Compound, Space group, Functional, Cell volume per atom [Å3/atom], experiment
Cr8GaGe3C4, Pmm2, r2SCAN meta-GGA, 11.7, -
Zn4TiO5, Pm, r²SCAN+U, 11.9, -
MgB4O7, Pmn21, r²SCAN+rVV10, 8.1, -
LaTa5N4, C2/m, r2SCAN meta-GGA, 14.9, -
Ag3Zn3Sn2S6, I-43m, r²SCAN+rVV10, 20.6, -
CaAl2O4 (monocalcium aluminate), R-3m, r2SCAN meta-GGA, 11.2, CaAl2O4 (P21/c): volume 12.73 Å³/atom (diffraction)
Mn3SiO8, P2/m, r²SCAN+U, 8.9, -
Mg5Be7As8, P3m1, r²SCAN+rVV10, 16.4, -